* tetragonal Co2HfSc [P4/mmm]: DFT-r2SCAN N(E) within ~0.4 eV of E_F 0.371 states/eV per atom, spin polarisation near the Fermi level 55.28 %, largest local spin magnetic moment μ_spin 1.195 μ_B
* monoclinic Ga2Se3, C(Ga) defect (site 2 of 2), 1 in every 12 substituted: DFT-PBEsol substitution energy 4.88 eV
* orthorhombic NiFeCo2 [Pmm2]: MEAM (force field) average volume per atom 11.3 Å^3/atom
* monoclinic LuRb3F6 [C2/m], Br(F) defect (3-fold site), 1 in every 18 substituted: DFT-HSE06 cell length a 11.70 Å, cell parameter along the b axis 6.615 Å, cell parameter along the c axis 6.753 Å, average distance from the impurity site to its closest neighbour 2.824 Å, lattice volume change on a per-atom basis 4.878 %
* InAs [P42/mnm], (001) surface, 6.5 Å film: DFT-HSE06 calculated band gap E_g 0.78 eV [experiment: bulk InAs (zincblende, F-43m): band gap = 0.3 eV (300 K, scanning tunneling spectroscopy)]
* fergusonite TaLuO4 [C2/c], Pd(Lu) defect, 1 in every 4 substituted: DFT-HSE06 cell length a 6.848 Å, cell parameter along the b axis 10.95 Å, cell parameter along the c axis 4.982 Å, ⟨d⟩ from the doped site to its 8 NNs 2.388 Å, lattice volume change on a per-atom basis -0.355 %
* trigonal Ta3Ba2NaO9 [P-3m1], neutral B(i) defect, 30 atoms/cell: r2SCAN+rVV10 N(E) within ~0.4 eV of E_F 0.183 states/eV per atom
* monoclinic InNaK2I4 [P2/m], neutral V(K) defect (site 1 of 2), 32 atoms/cell: DFT-r2SCAN net μ_spin per cell 1 μ_B, largest local spin magnetic moment μ_spin 0.352 μ_B
* rhombohedral BiCaO3 [R3], Sn(Bi) defect (site 1 of 2), 1 in every 6 substituted: HSE12s (remark: doubtful: the cell isn't fully relaxed) calculated largest energy gap near the Fermi level 1.541 eV, calculated energy gap between occupied and unoccupied states 1.086 eV, net μ_spin per cell 1 μ_B, largest local spin magnetic moment μ_spin 0.181 μ_B
* ScNi2Cu4 [I4/mmm], Lu substituting for Sc, 1 in 4: mBEEF N(E) within ~0.4 eV of E_F 0.614 states/eV per atom
* Ca2Zn7In [C222], Cu substituting for Zn (site 3 of 5), 1 in 21: DFT-PBEsol substitution energy 0.29 eV
* hexagonal Al3Ni2Sc [P63/mmc], Zn(Ni) defect, 1 in every 16 substituted: r2SCAN-L N(E) within ~0.4 eV of E_F 0.422 states/eV per atom
* monoclinic Pd2Pt4V [C2/m]: DFT-PBEsol (remark: without LO-TO splitting) highest phonon wavenumber at q = 0 (without LO–TO splitting) 216 1/cm
* Ga2Cu3Pd4, slab cut parallel to the (10-10) plane, ≈7-Å-thick layer with the outermost Cu substituted by Ag, indices in the ordered crystal's lattice basis: DFT-PBEsol N(E) within ~0.2 eV of E_F 0.391 states/eV per atom
* trigonal NiBa2F6(0001) slab [P-3m1], 9.0 Å thick: LDA+U (remark: doubtful: it includes the strain energy of another functional's geometry) surface energy per unit area 0.66 J/m²
* rhombohedral TiZr2S3Se3 [R3]: PET-OMat-S+D3(BJ) (machine-learned potential) average volume per atom 22.0 Å^3/atom
* tetragonal IrFeHf2 [P4/mmm], neutral V(Fe) defect, 32 atoms/cell: DFT-r2SCAN N(E) within ~0.4 eV of E_F 0.556 states/eV per atom, spin polarisation near the Fermi level 16.33 %, net μ_spin per cell 5.647 μ_B, largest local spin magnetic moment μ_spin 1.667 μ_B
* triclinic Ga3In4PAs6 [P1], neutral In(Ga) defect (site 1 of 3), 28-atom supercell, elemental reference states: r2SCAN+D4 (remark: doubtful: it includes the strain energy of another functional's geometry) E_form 0.11 eV
* monoclinic HgSn2Pb2S5(010) slab [Cm], 8.3 Å thick: r2SCAN+SOC (remark: doubtful: it includes the strain energy of another functional's geometry) surface energy per unit area 0.15 J/m²
* hexagonal ordered Ta0.5Nb0.5Mo2P3 [P-6m2], neutral Mo(Ta) defect, 48 atoms/cell: SOGGA N(E) within ~0.4 eV of E_F 0.437 states/eV per atom
* trigonal Al6Zn2Ni [P31m], neutral V(Zn) defect, 27-atom supercell, elemental reference states: r2SCAN+rVV10 E_form 1.12 eV
* scheelite-type VLuO4, Ge(O) defect, 1 in every 16 substituted: EV93 (remark: doubtful: differences from other cells or methods may come from unequal k-meshes, smearings or other settings) largest local spin magnetic moment μ_spin 1.666 μ_B
* VIrRh2 [P4/mmm], neutral C interstitial, 32-atom cell, from the pure elements: DFT-r2SCAN E_form 1.24 eV
* hexagonal SnRh [P63/mmc]: DFT-r2SCAN N(E) within ~0.2 eV of E_F 0.360 states/eV per atom, average band velocity magnitude at E_F 8.290 10⁵ m/s